formula, space group, system, theory, remark, result, experiment
W3C, Pnma, -, DFT (r2SCAN), -, volume per atom 13 Å³ per atom, -
2H-WSe2, P63/mmc, -, PET-MAD-S 1.6+D3(BJ) (machine-learned potential), -, wavenumber of the lowest-lying optical phonon at the Brillouin zone centre (negative if imaginary) 13.08 1/cm, -
Ta2NbC3, Immm, on the lattice of Ta2VC3, DFT (PBEsol), -, density of states within about 0.2 eV of the Fermi energy 0.291 states/eV per atom, -
Cs2SnF6, Fm-3m, at 5 GPa, DFT (PBEsol), -, unit-cell parameter a 8.545 angstrom; ρ_calc 5.307 g/cm³; average distance from each atom to its closest neighbor 2.213 angstrom; average Sn-site bond length (6 nearest neighbors) 1.981 angstrom, -
cubic perovskite RbMnF3, Pm-3m, +3% uniaxial strain along [110], DFT (r2SCAN), -, largest local magnetic moment (spin contribution) 4.551 Bohr magnetons, -
IrCu2Al3, Fmm2, at 3 GPa, DFT (r2SCAN), -, volume per atom 13 Å³ per atom, -
SbIn3O6, R3, -, SevenNet-l3i5+D3(BJ) (machine-learned potential), -, volume per atom 13 Å³ per atom, -
ZrSn2S6, -, "sheet, on the lattice of TiSn2S6", DFT (PBE), -, ionisation energy 6.5 eV, -
ordered W0.5Mo0.5C, Pmm2, -, DFT (PBE), doubtful: it includes the strain energy of another functional's geometry, heat of formation -0.2 eV atom⁻¹, -
TaB2, P63/mmc, -, SevenNet-0 (machine-learned potential), -, Hill-averaged shear modulus GH 128.1 GPa; Hill Young's modulus EH 335.7 GPa; C11 478.3 GPa; C12 180.5 GPa; C13 192.7 GPa; C33 580.0 GPa, "TaB2 (P6/mmm): shear modulus = 228 GPa (powder), Young's modulus = 551 GPa (powder)"
InGaAl2P4, R3m, -1.5% uniaxial strain along [0001], DFT (PBEsol), -, hole eff. mass (directional harmonic avg.) 0.356 mₑ; strain energy per atom 2.157 meV per atom; longitudinal stress in uniaxial tension (+) or compression (−) -2.091 GPa, -
PtPdNi2Si4, Pm, -2.4% biaxial strain in the (010) plane, DFT (PBE), -, unit-cell parameter a 5.274 angstrom; unit-cell parameter b 3.569 angstrom; lattice parameter c 5.765 angstrom; ρ_calc 8.129 g/cm³; average distance from each atom to its closest neighbor 2.340 angstrom; minimum first-shell distance around Si 2.278 angstrom, -